AgI4 (space group P1, #1) by r²SCAN+rVV10 -> density 5.29 g/cm³, cohesive energy 1.89 eV/atom
pyrochlore cadmium pyrotantalate, element: Cd by r²SCAN, harmonic -> root-mean-square displacement of Cd along one axis at 298 K by r2SCAN 0.110 Å
HfTe4 (space group P4/mcc, #124) by r2SCAN -> bulk modulus 30 GPa
ilmenite-type MgGeO3 (space group R-3) by optB86b-vdW -> net moment 0.00 μB/atom
TlSe-type thallium indium ditelluride by perturbation theory (r²SCAN) -> electronic permittivity, as AMSET was given it 11.2
Fe11Si5 (space group Pm-3m) by r²SCAN+DMFT at 600 K with a fixed double counting, paramagnetic, with an assumed rate for phonons -> paramagnet's resistivity at 600 K by DMFT 201 μΩ cm, paramagnet's Seebeck coefficient at 600 K by DMFT -22 μV/K
ZnSnSbP (space group Cc, #9), (021) face by r2SCAN -> surface energy 0.56 J/m2
scandium tellurate (space group P321, #150), (11-21) face by r2SCAN -> surface energy 1.31 J/m2
zinc-blende GaAs (space group F-43m) by r²SCAN+rVV10 -> largest acousto-optic figure of merit for longitudinal sound 68.67 10⁻¹⁵ s³/kg, largest Brillouin figure n⁷p²/ρv 1691.1 10⁻⁹ m² s/kg, change of the mean refractive index with pressure -27.99 10⁻³ per GPa, largest stress-optic coefficient 21.3 per TPa
YTiSbO6 (space group P312, #149) by r2SCAN -> net moment 0.00 μB/atom
CuAuS3 (space group C2/c) by r2SCAN -> bulk modulus 22 GPa
cubic Laves phase ScIr2 by r2SCAN -> lowest plasma frequency of any direction 2.79 eV, highest plasma frequency of any direction 2.79 eV, plasma frequency along a 2.79 eV, plasma frequency along b 2.79 eV, plasma frequency along c 2.79 eV, root-mean-square Fermi velocity 2.72 10⁵ m/s
K2MgGeTe4 (space group I-42m, #121) by G₀W₀@r²SCAN -> theoretical band gap by G0W0 to which the spectrum is moved 1.87 eV, theoretical band gap by G0W0 1.87 eV
MgPt8 (space group I4/mmm, #139) by r2SCAN -> volume 15.2 Å³/atom
Ti3SnO8 (space group Cmmm) by HSE06 -> theoretical least direct gap 3.42 eV, density 5.03 g/cm³
BiSbTe3 (space group P2/m) by Boltzmann equation in r²SCAN+rVV10 -> share of the lattice thermal conductivity that is tunnelling between modes at 300 K by the Boltzmann equation in r2SCAN 10.37 %, ratio of the best direction's lattice thermal conductivity to the worst's at 300 K by the Boltzmann equation in r2SCAN 3.59, lattice thermal conductivity in its worst direction at 300 K by the Boltzmann equation in r2SCAN 0.52 W/(m K), mean width of the phonons, as a share of their frequency, at 300 K by the Boltzmann equation in r2SCAN 2.95 %, mean lattice thermal conductivity at 300 K by the Boltzmann equation in r2SCAN 1.39 W/(m K); vs experiment: BiSbTe3 (R-3m): thermal conductivity = 1 W/(m K) (lattice part, p-type)
Rh2MoO6 (space group P42/mnm, #136) by r2SCAN -> volume 10.7 Å³/atom; vs experiment: volume = 10.68 Å³/atom (diffraction)
YGe3 (space group Cmcm) by r2SCAN -> width of the hyperbolic range of photon energy 0.00 eV, chroma C* 6, lightness L* 84, redness a* 0.00, yellowness b* 6, least plasma energy over polarisations 2.76 eV
Ca2Pt7InP3 (space group I-4m2, #119) by r2SCAN -> net moment 0.00 μB/atom
KVO2(SeO4)·H2O (space group P21/c), temperature: 300 by Boltzmann equation in the hybrid HSE06 -> mean lattice thermal conductivity at 300 K by the Boltzmann equation in HSE06 1.20 W/(m K), lattice thermal conductivity in its worst direction at 300 K by the Boltzmann equation in HSE06 0.96 W/(m K), ratio of the best direction's lattice thermal conductivity to the worst's at 300 K by the Boltzmann equation in HSE06 1.50, mean width of the phonons, as a share of their frequency, at 300 K by the Boltzmann equation in HSE06 8.00 %, share of the lattice thermal conductivity that is tunnelling between modes at 300 K by the Boltzmann equation in HSE06 43.00 %
wolframite-type scandium niobate (space group P2/c, #13) by the Bethe-Salpeter equation (on r²SCAN's bands) -> binding energy of the lowest singlet exciton by the Bethe-Salpeter equation 0.827 eV, height of the lowest singlet exciton above the lowest triplet 105.1 meV, best-polarised oscillator strength of the first bright exciton 1.1 per nm³, total oscillator strength of the first bright exciton 0.37 per nm³, separation of the lowest singlet from the first that isn't dark 96 meV, height of the first bright exciton above the lowest singlet 96 meV
spinel cadmium indate (space group Fd-3m, #227) by Boltzmann equation in r²SCAN -> share of the lattice thermal conductivity that is tunnelling between modes at 300 K by the Boltzmann equation in r2SCAN 3.18 %, ratio of the best direction's lattice thermal conductivity to the worst's at 300 K by the Boltzmann equation in r2SCAN 1.00, lattice thermal conductivity in its worst direction at 300 K by the Boltzmann equation in r2SCAN 16.59 W/(m K), mean width of the phonons, as a share of their frequency, in r2SCAN at 300 K 1.4 %, mean lattice thermal conductivity in r2SCAN at 300 K 16.59 W/(m K)
violet tungsten oxide (space group P2/m, #10) by r2SCAN -> net moment 0.00 μB/atom
AgMg2AlTe4 (space group I-42m, #121), (101) face by r²SCAN+rVV10 -> surface energy 0.51 J/m2